rMS-RPBEl run on hexagonal molybdenum monoarsenide (MoAs) (P-6m2), (11-20)-oriented surface, 8.3 Å thick layer finished: work function = 4.4 eV
r2SCAN meta-GGA run on hexagonal molybdenum digermanide (MoGe2) (P6222), (0001)-oriented surface, 9.0 Å thick layer finished: surface energy = 1.5 J/m2
r2SCAN meta-GGA run on orthorhombic Sc2InN3 (Pmmm) finished: lattice constant a = 3.221 Å, lattice constant b = 4.571 Å, lattice constant c = 9.630 Å
r2SCAN meta-GGA run on cubic K2SCl6 (Fm-3m), neutral chlorine-on-sulfur antisite, periodic cell with 36 atoms finished: mean outward shift of the defect site's first shell of neighbours = 0.127 Å, largest shift of a host atom = 0.433 Å
PBEsol+SOC run on Fe2Co2Al7 (C2/m), (010) surface, 3.7 Å film finished: work function = 4.2 eV
r2SCAN+D4 run on tetragonal CuBS2 (I-42d) finished: calculated widest gap near the Fermi level = 1.933 eV, calculated gap between filled and empty levels = 1.933 eV [experimental value: optical gap = 3.61 eV (at an unstated temperature, by diffuse reflectance, on a powder)]
HSE06 hybrid DFT run on (100)-oriented tetragonal In4AlN5 surface (I-4m2), 5.1 Å thick layer (remark: doubtful: the cells may differ in a second way, such as a distortion that only some of them made, so their differences needn't come from the stated change) finished: surface energy = 1.7 J/m2
DFT (PBEsol) run on rhombohedral TiTaC (R3m), hafnium-for-tantalum substitution (site 1 of 2), sublattice concentration 1/8 finished: density of states within about 0.4 eV of the Fermi level = 0.639 states/eV per atom
HSE06 hybrid DFT run on hexagonal CaYNi2As2 (P63/mmc), neutral yttrium-on-calcium antisite, relative to the pure elements, supercell of 36 atoms (remark: doubtful: it includes the strain energy of another functional's geometry) finished: formation energy = -0.9 eV
r2SCAN+rVV10 run on Co4NiCu (P3m1) finished: formation energy = 0.0 eV/atom
DFT (PBEsol) run on orthorhombic Fe6CoPd5 (Immm) (remark: without LO-TO splitting) finished: highest zone-center phonon = 261 cm-1
HSE06 hybrid DFT run on tetragonal Mg2YPd3 (P4/mmm), calcium-for-yttrium substitution, sublattice concentration 1/4 finished: substitution energy = 0.6 eV
HSE06 hybrid DFT run on (10-10)-oriented hexagonal InBiO2 surface (P63/mmc), 14.5 Å thick layer finished: work function = 4.1 eV
HSE06 hybrid DFT run on Li2CeN2 (P-3m1), (10-11) surface, 10.7 Å film finished: electron affinity = 1.2 eV
Stillinger-Weber (force field) run on monoclinic Cd3ZnTe3Se (Cm) finished: transverse speed of sound in a polycrystal = 1.958 km/s, elastic Debye temperature = 207.6 K
SevenNet-l3i5 (machine-learned potential) run on (11-20)-oriented rhombohedral KIrS2 surface (R3m), 12.9 Å thick layer finished: surface energy = 0.6 J/m2
r2SCAN meta-GGA run on Mg4Hf3ZrCu3AgIn4 (R3m) (remark: doubtful) finished: density of states within about 0.4 eV of the Fermi level = 0.407 states/eV per atom
HSE06 hybrid DFT run on orthorhombic Pt5Ag (Cmmm) finished: density of states within about 0.2 eV of the Fermi level = 0.679 states/eV per atom
HSE12s run on CsGeBiBr6 (P312), (11-20) surface, 7.3 Å film finished: calculated smallest direct gap = 3.524 eV
DFT (PBEsol) run on NaCrF6 (Fm-3m), (001) surface, 8.1 Å film finished: density of states within about 0.2 eV of the Fermi level = 0.980 states/eV per atom, spin polarisation near the Fermi level = 100 %, largest spin moment on one atom = 0.849 μB
vdW-DF-C09 run on (100)-oriented tetragonal Cs2NiBr5 surface (I4mm), 11.3 Å thick layer (remark: doubtful: it includes the strain energy of another functional's geometry) finished: surface energy = 0.3 J/m2
DFT (PBEsol) run on monoclinic Zn3CdHgSeTe4 (Pm) finished: energy of mixing from Cd4HgSeTe4 and Zn4HgSeTe4 in the R3m structure = 11.82 meV/atom
optPBE-vdW run on monoclinic Ag5CuAl4 (Pm), magnesium-for-silver substitution (site 4 of 5), sublattice concentration 1/20 finished: density of states within about 0.4 eV of the Fermi level = 0.263 states/eV per atom
r2SCAN meta-GGA run on orthorhombic Cu3Ag2Al4 (Imm2) finished: density of states within about 0.4 eV of the Fermi level = 0.285 states/eV per atom, energy of mixing from Cu5Al4 and Ag5Al4 in the I4/mmm structure = 50.34 meV/atom